Computed values

Within the study of doping limits (r2SCAN+rVV10, against HSE06's band edges), CaLa₂Te₄ (P2/m, #10) is found to have an E_pin(p-type) − E_VBM of 0.87 eV and a CBM energy minus n-type Fermi-level pinning energy of -0.48 eV.
The (010) facet of HfZrO (P2₁/c, #14) was studied in r2SCAN, where its surface energy σ equals 1.9 J/m2.
Within r2SCAN, the (221̄) facet of Ta₁₁WSi₂₄ (C2, #5) is found to have a surface energy σ of 2.3 J/m2.
Within r2SCAN, the (001) surface of KYCu2O4 (P4/mmm) (remark: may be polar) is found to have a surface energy σ of 1.0 J/m2.
HgGaSbTe (Pmn21) was studied in HSE06, where its calculated bandgap energy equals 0.4 eV.
ordered Mg₀.₈Zn₀.₂Se (P2₁, #4) was studied in HSE06, where its calculated bandgap energy equals 3.4 eV.
The (001) facet of Bi₂MgO₄ (C2/m, #12) was studied in band alignment in G0W0 (on r2SCAN's bands), where its IP (G0W0) equals 6.45 eV and its G0W0 electron affinity of the most stable surface equals 2.93 eV.
Within HSE06 with spin-orbit coupling where it matters, averaged at 300 K, over all directions, chalcopyrite copper gallium ditelluride is found to have an average effective mass of holes with the HSE06 hybrid functional of 0.38 m_e. When CuGaTe2 (I-42d) is measured, the hole mass is 0.65 m_e (powder, doped, 300 K, density-of-states mass from measured Seebeck and Hall data).
The (11-2) surface of LaNi3PdGa (P2/m) (no spin) was studied in r2SCAN, where its surface energy σ equals 1.6 J/m2.
Within r2SCAN, NaYZnWO6 (P21) is found to have a formation energy from the elements of -2.6 eV atom⁻¹.
Within r2SCAN, the (312̄) facet of Y₄ZrN₅ (C2/m, #12) is found to have an Ead (intact NH₃, r2SCAN) of -0.67 eV.
Within r2SCAN, Mn₂CoB₂ (Cmmm, #65) is found to have a shear modulus of elasticity of 163 GPa and a modulus of elasticity in tension of 391 GPa.
triclinic magnesium pyrovanadate was studied in a fit to the RPA's screening (on r2SCAN's bands), where its range-separation parameter equals 1.35 Å⁻¹.
RaAlF5 (P212121) was studied in r2SCAN, where its Eb (hydrogenic donor) equals 182.0 meV, its effective Bohr radius of a hydrogenic donor equals 5.7 angstrom and its static permittivity εs in the screened Coulomb potential of a point charge equals 8.2.
ordered Ga₀.₅Al₀.₅P (I4̄2d, #122) was studied in r2SCAN, where its static permittivity εs in the screened Coulomb potential of a point charge equals 10.4.
The (100) facet of Zn₂SnGeN₄ (Pc, #7) was studied in r2SCAN+rVV10, where its surface energy σ equals 1.9 J/m2.